face-centered cubic Pb by r²SCAN -> volume 31.1 Å³/atom; vs experiment: volume 30.33 Å³/atom (diffraction)
Pb4Sn4S4Te3Se (space group I4/mmm) by DFT-LDA -> volume 27.4 Å³/atom
YHfZr2 (space group Pmm2) by GGA-PBE -> volume 25.0 Å³/atom
Cd3ZnTe3Se (space group Amm2) by r²SCAN -> volume 31.9 Å³/atom
HfSn2GeO8 (space group Immm) by vdW-DF-cx -> volume 12.0 Å³/atom
Pb2TeSe (space group Cm) by r²SCAN -> volume 33.4 Å³/atom
lead titanium oxide PbTiO3 (space group I4/mcm) by GGA-PBEsol -> volume 12.1 Å³/atom; vs experiment: PbTiO3 (P4mm): volume 12.67 Å³/atom (158 K, diffraction)
tetragonal BaSnF4 by r2SCAN+D3(BJ) -> volume 16.8 Å³/atom
Zn2HfGeO6 (space group R3) by MACE-MPA-0 (machine-learned potential) -> volume 10.9 Å³/atom
B3 BeS by PET-MAD-S 1.6 (machine-learned potential) -> volume 14.4 Å³/atom
AlB3Sb4 (space group P-43m) by PET-OMAD-S+D3(BJ) (machine-learned potential) -> volume 20.0 Å³/atom
AlGa5P2As4 (space group P1) by GFN1-xTB (tight binding) -> volume 23.1 Å³/atom